G0W0 with spin-orbit coupling gives GaAuO₂ (R3̄m) a calculated band gap of 1.05 eV.

HSE06 predicts that In₇Te₁₀ (R32) has a calculated band gap of 1.72 eV.

HSE06 gives NbRhCa₂O₆ (P2₁/c) a calculated band gap of 2.72 eV.

HSE06+D3 gives BeCsSbSiTe₂ (P222₁) a calculated band gap of 1.13 eV.

r2SCAN gives β-CdP2 (P43212) a calculated band gap of 1.66 eV. Experimentally, CdP2 (P43212) has a band gap of 2.02 eV (single crystal, 293 K).

r2SCAN gives CsSiTe₂ (P4₂/nmc) a calculated band gap of 1.73 eV.

HSE06 predicts that WTa₃SnBi₃O₁₆ (C2) has a calculated band gap of 2.91 eV.

HSE06 predicts that GeSiO₄ (C2) has a calculated band gap of 6.16 eV.

HSE06 predicts that NbTa₅Cs₆BrF₃₅ (P1) has a calculated band gap of 4.96 eV.

HSE06 predicts that ReLiO₄ (P4₂/nmc) has a calculated band gap of 5.58 eV.

r2SCAN predicts that Zn2BPN4 (Pc) has a calculated band gap of 4.21 eV.

B3LYP predicts that Pt7GaO15F (R3) has a calculated band gap of 1.17 eV.